ZrPd2Zn (P63/mmc) | HSE06 | DOS near E_F (about ±0.2 eV) 0.465 states/eV per atom
monoclinic Sn4Pt3Pd (Pm) | revTPSS | DOS near E_F (about ±0.4 eV) 0.277 states/eV per atom
rhombohedral Ga3In5P8 (R3m) | HSE06 | theoretical minimum direct band gap 1.447 eV
Ag2Cu2TiTe4 (I-42m) | PBE0 | bulk elastic modulus 42 GPa
YNbO4 (C2/m) | GGA-PBEsol | CBM effective mass 1.21 m_e
rhombohedral PbVO2 (R-3m), -1% strain applied along the [11-20] axis | GGA-PBEsol | unit cell dimension c 20.69 angstrom | D_calc 8.466 g/cc | mean nearest-neighbour distance 2.137 angstrom | shortest Pb–neighbor distance in the first coordination shell 2.492 angstrom | maximum first-shell Pb–neighbour separation r_max 2.492 angstrom | average transverse strain 0.470 %
InAl2AsBi2 (P3m1) | HSE06 | theoretical E_g 0.0 eV
rhombohedral Hf3BN (R3m) | r²SCAN | mean atomic volume 15 Å³ per atom
trigonal BiVBaO6 (P312) | MS-PBEl | theoretical minimum direct band gap 1.186 eV
monoclinic Cd4SO3 (Cm) | GGA-PBEsol | mean atomic volume 18 Å³ per atom
rhombohedral rhenium diboride (R-3m), -1.6% equibiaxial strain in (10-10) | PET-OMAD-S (machine-learned potential) | mean atomic volume 9 Å³ per atom; vs measured: unstrained ReB2 (P63/mmc): volume 9.08 Å³/atom (diffraction)
orthorhombic Si5C (Imm2) | r2SCAN-L | formation enthalpy 0.1 eV per atom
Li2BaTiO4 (I-42m), -0.75% uniaxial strain along [001] | rigid-ion Morse (force field) | mean atomic volume 13 Å³ per atom
Be3Zn3S5Se (P3m1), +2% biaxial strain in the (0001) plane, other dimensions held | r²SCAN | ΔE vs. the undeformed cell 8.139 meV/atom | average in-plane stress (tensile positive) 3.572 GPa
K3Na6As2P (Immm), +1.5% biaxial strain in the (010) plane | HSE06 | theoretical minimum direct band gap 1.219 eV | ΔE vs. the undeformed cell 1.466 meV/atom | average in-plane stress (tensile positive) 0.629 GPa
trigonal Ir4Cu3Si2 (P-3m1) | GGA-PBEsol (remark: without LO-TO splitting) | maximum zone-center phonon frequency (no LO-TO splitting) 326 cm-1
trigonal Ge2S2SeTe (P3m1) | r2SCAN+rVV10 | DOS near E_F (about ±0.2 eV) 0.390 states/eV per atom | G_VRH 9.92 GPa | Young's modulus (Voigt–Reuss–Hill average) 27.39 GPa | single-crystal elastic constant C11 92.29 GPa | single-crystal elastic constant C12 72.56 GPa | single-crystal elastic constant C13 13.88 GPa
cubic diamond (carbon), -1.5% strain applied along the [110] axis | r²SCAN | theoretical minimum direct band gap 5.541 eV; vs measured: unstrained C (diamond, Fd-3m): smallest direct gap 7.3 eV (Γ25'v to Γ15c)
rhombohedral SnSrSe2 (R-3m) | PET-OMAD-S (machine-learned potential) | single-crystal elastic constant C44 41.16 GPa | VRH Poisson's ratio 0.270 | longitudinal wave speed c_L in a polycrystal 3.966 km s⁻¹ | shear sound speed (polycrystalline) 2.226 km s⁻¹ | Debye temperature from elastic constants 241.5 K
triclinic SnIn2Si3O11 (P1) | SevenNet-l3i5+D3(BJ) (machine-learned potential) | G_VRH 28.68 GPa | Young's modulus (Voigt–Reuss–Hill average) 73.10 GPa | VRH Poisson's ratio 0.275
rhombohedral Pb3Te4 (R-3m) | LDA | DOS near E_F (about ±0.2 eV) 0.669 states/eV per atom
rhombohedral Sc2GeS4 (R-3m) | rVV10 | mean atomic volume 23 Å³ per atom
tetragonal Ga2ZnAuBa (I-4m2) | PET-MAD-S 1.6 (machine-learned potential) | single-crystal elastic constant C44 33.46 GPa | VRH Poisson's ratio 0.302 | longitudinal wave speed c_L in a polycrystal 3.374 km s⁻¹ | shear sound speed (polycrystalline) 1.795 km s⁻¹ | Debye temperature from elastic constants 212.2 K
trigonal SnPb2Se2Te (P-3m1), +4.5% (10-10) biaxial strain, out-of-plane dimension fixed | GGA-PBEsol (remark: without LO-TO splitting) | maximum zone-center phonon frequency (no LO-TO splitting) 127 cm-1
tetragonal Ca4GeSe5 (I4) | HSEsol (remark: without LO-TO splitting) | maximum zone-center phonon frequency (no LO-TO splitting) 213 cm-1
NbO-type tungsten mononitride | SCAN | DOS near E_F (about ±0.2 eV) 0.248 states/eV per atom
KLiCu2Se2 (C2/m) | HISS | mean atomic volume 20 Å³ per atom
KIn2Br3 (Immm) | r²SCAN | mean atomic volume 36 Å³ per atom
tetragonal copper aluminium diselenide (P42/m) | r²SCAN | mean atomic volume 26 Å³ per atom; vs measured: CuAlSe2 (I-42d): volume 21.54 Å³/atom (diffraction)
2H-tantalum(IV) sulfide | rev-vdW-DF2 | wavenumber of the lowest-lying optical phonon at the Brillouin zone centre (negative if imaginary) 25.69 cm-1
orthorhombic Mg3Ca3Ge2O2 (Fmm2) | GGA-PBEsol | DOS near E_F (about ±0.4 eV) 0.109 states/eV per atom | G_VRH 48.18 GPa | Young's modulus (Voigt–Reuss–Hill average) 116.3 GPa | largest normal-mode wavenumber at the simulation cell's Brillouin-zone center 426.9 cm-1 | Ca3GeO–Mg3GeO mixing energy (Imma endmembers as reference) 10.30 meV/atom | VRH Poisson's ratio 0.208
VS (Pnma) | r²SCAN (remark: without LO-TO splitting) | maximum zone-center phonon frequency (no LO-TO splitting) 405 cm-1